Computed values

With PBE, we obtain for the rock-salt CaSe(001) surface (t_film = 17.9 Å) an EA of 2.64 eV. In experiments on CaSe (Fm-3m), the electron affinity is 2.32 eV (temperature dependence of conductivity and thermionic emission). Calculations on the (110) face of indium aluminum nitride InAl2N3 [Cmc21, orthorhombic] (t_film = 14.7 Å) with PBE0@PBE yield a theoretical minimum vertical band gap of 3.575 eV. With PW91, we obtain for a neutral titanium-site vacancy in hafnium zirconium titanium nitride HfZrTiN3 [P3m1, trigonal] (calculated in a cell of 24 atoms) an electronic density of states near the Fermi level (within about 0.4 eV) of 0.296 states/eV per atom. Calculations on a neutral nitrogen-on-carbon antisite in Nb3CN2 [P-6m2, hexagonal] (calculated in a cell of 24 atoms) with r2SCAN yield an electronic density of states near the Fermi level (within about 0.4 eV) of 0.331 states/eV per atom. With PBE+D3(BJ), we obtain for a neutral sulfur-site vacancy (next to 2 Se) in SeS [P2, monoclinic] (supercell of 24 atoms, under selenium-rich conditions) an E_f of 1.16 eV. With vdW-DF-cx, we obtain for the titanium iridium oxide TiIrO4 [Cmmm, orthorhombic] an electronic density of states near the Fermi level (within about 0.4 eV) of 0.358 states/eV per atom. With r2SCAN, we obtain for a cobalt-on-copper substitution in NiAs-type SnCu [P63/mmc, hexagonal] (site fraction 1/16) (remark: doubtful: it includes the strain energy of another functional's geometry) a substitutional energy of 0.08 eV. With PET-MAD-S 1.6 (machine-learned potential), we obtain for orthorhombic MgSiN2 [Pna21, orthorhombic] a V/N of 10.6 A^3/atom. With PBE+D3(BJ), we obtain for a sheet of MoSSe [P63mc] (2 layers) (remark: doubtful) a valence band maximum below the vacuum level of 4.46 eV. With PBE, we obtain for Ca4AsSbO [I4mm, tetragonal] a theoretical minimum vertical band gap of 1.266 eV. Calculations on B2 YRh with PBEsol (remark: doubtful: the k-mesh, or the interpolation on it, may be too coarse) yield an electronic density of states near the Fermi level (within about 0.4 eV) of 0.495 states/eV per atom. Calculations on ZnCdGeSiO6 [R3, rhombohedral] with PBEsol yield a modulus of rigidity (Hill average) of 58.22 GPa, a VRH Young's modulus of 156.6 GPa, a c11 of 356.1 GPa, a c12 of 153.9 GPa, a c13 of 86.95 GPa and a c33 of 218.1 GPa.